First-principles data

Within r²SCAN, the (011) surface plane of Ta-Pt-Zn compound Ta4PtZn2 [Cmmm] is found to have a work function of 4.22 eV.
Within r²SCAN, the (321) surface plane of Ni-Zn compound NiZn4 [Im-3m] (spin polarisation off) is found to have a surface energy of 1.11 J/m2.
The (10-1) surface plane of scandium zirconium oxide Sc2ZrO5 [C2/c] (against: GaAs) was studied in r²SCAN (remark: about 0.6 eV more on a face of like energy), where its semilocal ionisation energy equals 7.22 eV and its semilocal electron affinity equals 2.81 eV.
the yttrium copper gallium oxide Y11CuGa20O48 [C2] was studied in r2SCANh, where its net moment equals 0.00 μB/atom.
the Cs-Ti-Bi compound CsTi3Bi5 [P6/mmm] was studied in r2SCAN+rVV10, where its energy of formation equals -0.39 eV/atom.
Within r²SCAN, the (10-10) surface plane of La3TaSeS6 [P63] is found to have a surface energy of 0.41 J/m2.
When BaTe (Fm-3m) is measured, the volume is 42.62 Å³/atom (diffraction). barium monotelluride (BaTe) [P63/mmc] was studied in r2SCAN+rVV10, where its volume equals 43.4 Å³/atom.
Within r2SCAN+rVV10, the (114) surface plane of CsIn2SbSe2 [P-4m2] is found to have a surface energy of 0.38 J/m2.
Within r²SCAN, the (11-1) surface of NaCaSiTe3 [C2/m] is found to have a surface energy of 0.36 J/m2.
Within HSE06, the silver zinc indium sulfide AgZn2InS4 [I-42m] is found to have an energy of formation of -0.75 eV/atom.
K2CuVS4 [Fddd] was studied in the study of doping limits (r2SCAN, against HSE06's band edges), where its n-type doping limit below the conduction-band bottom equals -0.25 eV.
Within r²SCAN, Fe3Ni4Al8 [Pm-3m] is found to have a shear modulus of 96 GPa and a Young's modulus of 235 GPa.